First-principles data

Cs2HgF4 (I4/mmm) by r2SCAN+rVV10 => V/N 21.8 A^3/atom
PdAl5 (I4/mcm) by r2SCAN => V/N 16.8 A^3/atom
CaRhP (Pnma) by BEEF-vdW => V/N 17.8 A^3/atom
Li5NiCuSi2 (P3m1) by PBEsol => V/N 12.7 A^3/atom
TlGa2AsSe6 (P1) by r2SCAN+rVV10 => V/N 26.6 A^3/atom
CuAl (Pm-3m) by r2SCAN => V/N 12.9 A^3/atom [experimental value: CuAl (C2/m): volume 14.03 Å³/atom (diffraction)]
LiLaO(OH)2 (Fmmm) by HSE06 => V/N 12.1 A^3/atom
ZnInAsTe (Pmn21) by r2SCAN+rVV10 => V/N 28.1 A^3/atom
As2O (Pmn21) by rev-vdW-DF2 => V/N 18.2 A^3/atom
Yb3Rh3Ga8 (Immm) by r2SCAN => V/N 17.8 A^3/atom
KIO3 (potassium iodate) (Cm) by r2SCAN => V/N 17.8 A^3/atom [experimental value: KIO3 (P1): volume 17.76 Å³/atom (diffraction)]
Ba2ThS3 (P-3m1) by PBEsol => V/N 27.6 A^3/atom
K3NaAu2P2 (Pm) by r2SCAN+rVV10 => V/N 25.9 A^3/atom
Sr2LaAlO5 (Fmmm) by r2SCAN => V/N 14.3 A^3/atom
Li4FeN2 (lithium nitridoferrate(II)) (Immm) by r2SCAN => V/N 12.7 A^3/atom
merenskyite (palladium ditelluride) by r2SCAN+rVV10 => V/N 24.5 A^3/atom [experimental value: volume 23.90 Å³/atom (113 K, diffraction)]